First-principles data

compound & space group & case & functional & remark & result & experiment \\
\hline
cubic GaN (gallium nitride) & Pm$\bar{3}$n & - & r2SCAN & - & density ρ 4.99 g cm⁻³; decomposition energy (negative if stable) 172 meV/atom; cohesive energy 4.30 eV per atom & GaN (P63mc): density 6.11 g/cm³, cohesive energy 4.48 eV per atom (printed per chemical bond, four bonds per atom pair) \\
paraelectric lithium tantalate & - & - & r2SCAN+rVV10 & - & mean atomic volume 10.5 Å^3/atom & LiTaO3 (R3c): volume 10.57 Å³/atom (293 K, diffraction) \\
beta-gallium selenide & - & - & an independent-particle absorption spectrum (r2SCAN, shifted to HSE06's gap) & - & calculated optical absorption edge minus bandgap 0.26 eV; Δn at 589 nm 0.056; refractive index at a wavelength of 589 nm 2.97 & GaSe (phase not stated): size of the birefringence 0.373 (single crystal, negative (ne < no)), refractive index 2.94 (at 589 nm) \\
V2WO6 & P42/mnm & - & derived from Berry phases for the Born charges (r2SCAN+U) & - & largest principal Born effective charge of W 10.67 e & - \\
TaVO4 & P42 & - & r2SCAN+U & - & K$_0$ 224 GPa & - \\
garnet-type La$_3$Sc$_2$Ga$_3$O$_{12}$ & - & - & r2SCANh & - & calculated bandgap 4.81 eV & - \\
RhTeI & R3m & - & HSE06+D3 & without LO-TO splitting & top zone-centre optical mode 235 cm⁻¹ & - \\
fergusonite LaNbO4 & C2/c & - & HSE06 & - & calculated E$_g$ (direct) 5.44 eV; calculated E$_g$^SOC 5.37 eV & band gap 4.35 eV (monoclinic fergusonite, powder, UV-vis diffuse reflectance), optical gap 4.35 eV (from a fit that allows for excitons, at an unstated temperature, by diffuse reflectance, on a powder) \\
VO & Pmmn & temperature: 300 & HSE06 & without scattering by spins & HSE06 BTE lattice thermal conductivity κ$_L$ in the best-conducting direction at 300 K 64.70 W/(m K); mean lattice contribution to the thermal conductivity at 300 K with all elements monoisotopic (Boltzmann equation, HSE06) 54.82 W/(m K); a-axis lattice thermal conductivity at 300 K (BTE, HSE06) 64.70 W/(m K); HSE06-BTE κ$_l$ ∥ b at 300 K 53.35 W/(m K); BTE-predicted c-direction phonon thermal conductivity κ$_{ph}$ at 300 K in HSE06 46.31 W/(m K) & - \\
Cu3In2AlO6 & P63/mcm & temperature: 300, grain: 50 & Boltzmann equation in PET-MAD, on a structure that the potential relaxed and DFT didn't & - & directionally averaged lattice contribution to the thermal conductivity at 300 K (MLFF + BTE) 16.82 W/(m K); direction-averaged LTC in the isotopically pure limit at 300 K (MLP-based phonon BTE) 17.25 W/(m K); mean relative phonon linewidth at 300 K (BTE, machine-learning potential) 1.59 %; ratio of coherences' conductivity κ$_C$ to total lattice thermal conductivity at 300 K (Boltzmann equation, machine-learned force field) 1.90 %; proportion of heat-carrying phonon scattering due to 4-phonon interactions at 300 K (Peierls-Boltzmann equation, machine-learning force field) 15.0 %; phonon MFP at 50% of cumulative κ$_L$ at 300 K from the Boltzmann transport equation with an MLIP 107.5 nm & - \\
rhombohedral WMo(BO$_3$)$_2$ & R$\bar{3}$ & temperature: 300 & r2SCAN+U & - & Γ$_{4ph}$/Γ$_{total}$ of heat-carrying phonons at 300 K (r2SCAN+U, BTE) 3.0 %; thermal-conductivity-weighted median phonon mean free path Λ$_{50}$ at 300 K (Boltzmann transport, r2SCAN with Hubbard U) 107.3 nm & - \\
tetragonal Si$_{41}$C$_{39}$ & P$\bar{4}$ & - & r2SCAN & - & mean atomic volume 10.5 Å^3/atom & - \\
trigonal MgBeBN(10$\bar{1}$0) surface & P$\bar{3}$m1 & - & r2SCAN & - & work function 3.31 eV & - \\
orthorhombic MgAl$_3$NOF$_{12}$ & Pmm2 & - & the Bethe-Salpeter equation for an X-ray absorption spectrum (on r2SCAN's bands) & - & X-ray absorption cross section at the first maximum of the oxygen K edge from the Bethe–Salpeter equation 9.35 Mb & - \\
monoclinic Co$_3$Mn$_7$O$_{11}$ & P2$_1$ & - & r2SCAN+U & the magnetic order is undecided & maximum local moment m$_{max}$ 4.03 Bohr magnetons; spontaneous magnetization 0.27 T; energy of the lowest non-ferromagnetic order relative to the ferromagnetic state -92 meV per magnetic atom & - \\
orthorhombic ZnInVO$_4$F$_2$ & Pna2$_1$ & - & HSE06 & - & magnetization M 0.00 Bohr magnetons per atom & - \\
tetragonal HfTaC$_2$ & I4$_1$/amd & - & r2SCAN & - & magnetization M 0.00 Bohr magnetons per atom & - \\
trigonal In$_2$SnSe$_4$ & P$\bar{3}$m1 & - & r2SCAN & - & G-modulus 11 GPa; Young's modulus 29 GPa & - \\
rhombohedral HfTi$_3$B$_4$C$_2$ & R3m & - & r2SCAN & - & magnetization M 0.00 Bohr magnetons per atom & - \\
tetragonal CuInTe$_2$ (copper indium telluride) & I$\bar{4}$2d & - & r2SCAN+rVV10 & - & K$_0$ 52 GPa & bulk modulus 36 GPa (chalcopyrite) \\
tetragonal BaLa$_2$In$_2$O$_7$ & P4$_2$/mnm & temperature: 300 & Boltzmann equation in PET-MAD, on a structure that the potential relaxed and DFT didn't & - & directionally averaged lattice contribution to the thermal conductivity at 300 K (MLFF + BTE) 2.19 W/(m K); highest principal lattice thermal conductivity at 300 K from the Peierls–Boltzmann equation with a machine-learned force field 2.28 W/(m K); LTC in the most thermally resistive direction at 300 K from the phonon Boltzmann equation with MLIP force constants 2.01 W/(m K); ratio of κ$_L$ along the most conductive direction to that along the least conductive at 300 K (Boltzmann transport, ML interatomic potential) 1.13; direction-averaged LTC in the isotopically pure limit at 300 K (MLP-based phonon BTE) 2.19 W/(m K); mean relative phonon linewidth at 300 K (BTE, machine-learning potential) 4.53 % & - \\
tetragonal Rb$_8$In$_{27}$Sb$_{19}$ & P$\bar{4}$ & - & HSE06 & - & calculated bandgap 0.45 eV & - \\
Na2Al4O7 & P-1 & - & r2SCAN & - & static k value 13.1 & - \\
BaLa7Y7HfO24 & P1 & - & r2SCAN & without LO-TO splitting & top zone-centre optical mode 656 cm⁻¹ & - \\
tetragonal BaAu$_2$O$_2$ & I4/mmm & - & r2SCAN, with a core hole & - & average O 1s binding energy (core-hole method) 529.67 eV; range of O 1s core-level binding energies across sites 0.00 eV & - \\
Se8S & P2/c & temperature: 600, bands: hse06, carriers: electrons, doping: 19 & AMSET without the carriers' screening of phonons (r2SCAN's bands fitted to HSE06's, with spin-orbit coupling) & - & μ$_e$ (AMSET, 600 K) 74 cm2/V·s; electron mobility μ$_e$ at 600 K along the second-highest-mobility axis (AMSET) 38 cm2/V·s; Fröhlich scattering fraction for electrons in the impurity-free crystal at 600 K 56 %; 1/τ$_{POP}$ (electrons, pure crystal, 600 K) 25.9 per ps; μ$_e$ (n = 10¹⁹ cm⁻³, 600 K, AMSET) 43 cm2/V·s; electrical conductivity σ calculated with AMSET for 10¹⁹ cm⁻³ electron doping at 600 K 70 S/cm & - \\
trigonal Mg$_2$NiO$_3$ & P$\bar{3}$m1 & temperature: 300 & Boltzmann equation in r2SCAN & without scattering by spins & avg. lattice thermal conductivity (LTC) at 300 K with the r2SCAN meta-GGA 23.4 W/(m K); smallest eigenvalue of the κ$_L$ tensor at 300 K (r2SCAN-BTE) 17.85 W/(m K); ratio of maximum to minimum directional lattice thermal conductivity at 300 K from the Boltzmann transport equation with the r2SCAN functional 1.47 & - \\
tetragonal YPt$_2$B$_2$C (yttrium platinum borocarbide) & I4/mmm & - & r2SCAN & - & r2SCAN logarithmically averaged phonon energy ħω_log 19.1 meV; r2SCAN London penetration depth λ$_L$ in the clean limit 57 nm; clean-limit coherence length (r2SCAN) 16 nm; superconducting gap variation over the Fermi surface (r2SCAN) 53 %; twice the first moment of the Eliashberg function α²F(ω) in r2SCAN 1761 meV² & - \\
triclinic Sn$_4$WO$_{11}$ & P$\bar{1}$ & - & r2SCAN & - & r2SCAN phonon thermal conductivity in the a direction at 300 K from Boltzmann transport theory 8.88 W/(m K); b-axis lattice thermal conductivity at 300 K from the Boltzmann transport equation with r2SCAN 13.12 W/(m K); κ$_{ph}$ ∥ c (300 K, BTE, r2SCAN) 15.29 W/(m K); Λ at κ$_{cum}$/κ$_L$ = 0.5 (r2SCAN phonon BTE, 300 K) 90.4 nm; mean κ$_{lat}$ at 300 K with no phonon–isotope scattering (r2SCAN phonon BTE) 12.60 W/(m K); 4-phonon to total scattering rate ratio for heat-carrying modes (phonon BTE, r2SCAN, 300 K) 3.0 % & - \\
Cs6CdIn6Sn6 & R-3 & - & r2SCAN & - & K$_0$ 14 GPa & - \\
RuSbAs & P21/c & - & r2SCAN+rVV10 & - & G-modulus 102 GPa; Young's modulus 248 GPa & - \\
tetragonal Li$_3$MgHf$_8$Zr$_4$N$_{16}$ & I4/mmm & - & PBEsol & - & mean atomic volume 11.1 Å^3/atom & - \\